Within PBE+D3, a neutral Ga vacancy (site 2 of 2) in trigonal Ga2InN3 (P3m1) (24-atom host supercell, chemical potentials taken from the elemental phases) (remark: doubtful: it includes the strain energy of another functional's geometry) is found to have a defect formation energy of 6.98 eV. Within PBEsol, neutral antisite Ge on the Si sublattice (site 2 of 3) in tetragonal ordered Ge0.1Si0.9 (I-4) (40-atom simulation cell) is found to have a mean outward shift of the defect site's first shell of neighbours of 0.040 Å and a largest shift of a host atom of 0.040 Å. Within rSCAN, pretulite (scandium orthophosphate) (remark: doubtful: it includes the strain energy of another functional's geometry) is found to have an energy of formation of -3.14 eV per atom. A neutral O interstitial in rock-salt GaN (Fm-3m) (32-atom cell) was studied in PBE, where its largest shift of a host atom equals 0.695 Å. the trigonal CdHgSTe (11-20) surface (P3m1) (6.5 Å thin film) was studied in SevenNet-l3i5 (machine-learned potential), where its surface energy equals 0.10 J/m². In experiments on Cu (Fm-3m), the volume is 11.81 Å³/atom (diffraction). Within EAM (force field), Cu (Fm-3m) is found to have a volume of 11.8 Å³ per atom. Within PBE, the tetragonal Cu2ZnPbS4 (100) surface (I-4) (13.9 Å thin film) is found to have a density of states within about 0.2 eV of the Fermi level of 0.684 states/eV per atom. Within PBE+D3(BJ), Sb3AsP4 (P1) is found to have a bulk modulus of 35 GPa. Ti4Ni4Ge2PtSi (Pm) was studied in PBEsol, where its density of states within about 0.4 eV of the Fermi level equals 0.732 states/eV per atom and its energy of mixing from Ti2Ni2GeSi and Ti2Ni2GePt in the Pmn21 structure equals 0.121 meV/atom. As measured, CV2 (β, hexagonal, P63/mmc) has a formation enthalpy of -147.4 kJ/mol, or -0.5092 eV/atom (298 K). trigonal CV2 (P-3m1) was studied in PBE (remark: doubtful: it includes the strain energy of another functional's geometry), where its energy of formation equals -0.50 eV per atom. The (100) surface of In2GaSb3 (I-4m2) (4.6 Å film) was studied in PBE+D3, where its electron affinity equals 3.95 eV. cubic CsRbTeBr6 (F-43m) was studied in PBEsol, where its longitudinal speed of sound in a polycrystal equals 2.289 km/s, its transverse speed of sound in a polycrystal equals 1.278 km/s and its elastic Debye temperature equals 129.3 K. Within PBE, hexagonal ordered Sn0.5Si0.5C (P6_3mc) is found to have a static permittivity of 12.2. Within rVV10, the orthorhombic ordered Si0.5Ge0.5 (010) surface (Pmm2) (13.9-Å-thick slab passivated with hydrogen) is found to have an ionization potential of 4.62 eV. Within PBE+D3(BJ), monoclinic NbWS4 (Cm) is found to have a volume of 17.7 Å³ per atom. Within HSE06+D3(BJ), trigonal K10Au2AsP3 (P3m1) (remark: doubtful: it includes the strain energy of another functional's geometry) is found to have an energy of mixing from K5AuAs2 and K5AuP2 in the P63/mmc structure of 0.013 meV/atom. Within PBE, Ga substituting for Si (site 2 of 2) in V3MoCo4Si4 (P-43m) (25% Ga) is found to have a density of states within about 0.4 eV of the Fermi level of 0.089 states/eV per atom. the rhombohedral ZrTaC2 (10-10) surface (R-3m) (4.6 Å thin film) was studied in PBE (remark: doubtful: it includes the strain energy of another functional's geometry), where its surface energy equals 3.83 J/m². Within revPBE, cubic FeRu3 (Pm-3m) (remark: doubtful: it includes the strain energy of another functional's geometry) is found to have an energy of formation of 0.18 eV per atom. Measurements on bulk BiTaO4 (P-1) find a band gap of 2.77 eV (powder, UV-visible diffuse reflectance). A (110) slab of tetragonal bismuth tantalate (BiTaO4) (I4_1/amd) (10.5 Å thin film) was studied in HSE06@PBE, where its computed band gap equals 4.47 eV. cubic sodium hydride (NaH) (Fm-3m) was studied in PET-OMAD-S (machine-learned potential), where its shear modulus (Hill average) equals 18.23 GPa, its Young's modulus (Hill average) equals 42.98 GPa, its elastic constant C11 equals 45.46 GPa, its elastic constant C12 equals 10.76 GPa and its elastic constant C44 equals 18.84 GPa. In experiments on Mo2C (Pbcn), a = 4.733, b = 6.029, c = 5.205 Å (orthorhombic beta phase, 300 K, Pbcn setting, powder XRD, on the paper's own axes) and the density is 9.18 g/cm³ (orthorhombic, 298 K). Within PBE, orthorhombic dimolybdenum carbide (Mo2C) (Pbcn) is found to have a lattice constant a of 4.747 Å, a lattice constant b of 6.051 Å, a lattice constant c of 5.215 Å, a density of 9.041 g/cm³, a mean distance to the nearest neighbour of 2.100 Å and a shortest distance between two atoms of 2.100 Å. Within PBEsol, rhombohedral PtTe (R-3m) is found to have a density of states within about 0.2 eV of the Fermi level of 0.465 states/eV per atom and a mean Fermi velocity of 8.159 10⁵ m/s. A Si atom occupying a B lattice site in a sheet of boron nitride (BN) (substitution level 1/16) was studied in RPBE, where its net spin moment of the cell equals 1 μB and its largest spin moment on one atom equals 0.706 μB.